First-principles data

Ga5PSb4 (space group I-4) by PET-MAD-S 1.6 (machine-learned potential) → bulk modulus K 53 GPa
LaSc3N4 (space group Cmmm) by r2SCAN → bulk modulus K 179 GPa
lithium hydride (space group Fm-3m) by SCAN → bulk modulus K 36 GPa [experiment: bulk modulus 31.4 GPa (polycrystal, 298 K, 7Li isotope, adiabatic, ultrasound)]
In5P2As3 (space group Imm2) by GFN1-xTB (tight binding) → bulk modulus K 58 GPa
AgNaO (space group P4/mmm) by PBEsol → bulk modulus K 61 GPa
ordered Ga0.5Al0.5N (space group P4/mmm) by PBEsol → bulk modulus K 248 GPa
ordered AlP0.5As0.5 (space group P-4m2) by SevenNet-0 (machine-learned potential) → bulk modulus K 83 GPa
fcc La (space group Fm-3m) by r²SCAN+rVV10 → bulk modulus K 28 GPa [experiment: bulk modulus 24.8 GPa (fcc)]
hexagonal cadmium telluride, started as wurtzite by PBEsol → bulk modulus K 41 GPa [experiment: CdTe (zincblende, F-43m): bulk modulus 42 GPa (powder, high-pressure XRD)]
LaHfFe4Si4 (space group C2/m) by SevenNet-0 (machine-learned potential) → bulk modulus K 162 GPa
YLuAl2O6 (space group P21/c) by SevenNet-l3i5 (machine-learned potential) → bulk modulus K 133 GPa
ordered ZnSe0.5Te0.5 (space group P3m1) by Stillinger-Weber (force field) → bulk modulus K 78 GPa
BaCd2P2 (space group P-3m1), on the lattice of BaCd2As2 by PBEsol → bulk modulus K 41 GPa
Ti3AlSi (space group Pm-3m) by PET-MAD-S 1.6 (machine-learned potential) → bulk modulus K 108 GPa
TiNiSi (space group F-43m) by PBEsol → bulk modulus K 171 GPa
V2NbTa2C5 (space group Cm) by PET-MAD-S 1.6 (machine-learned potential) → bulk modulus K 218 GPa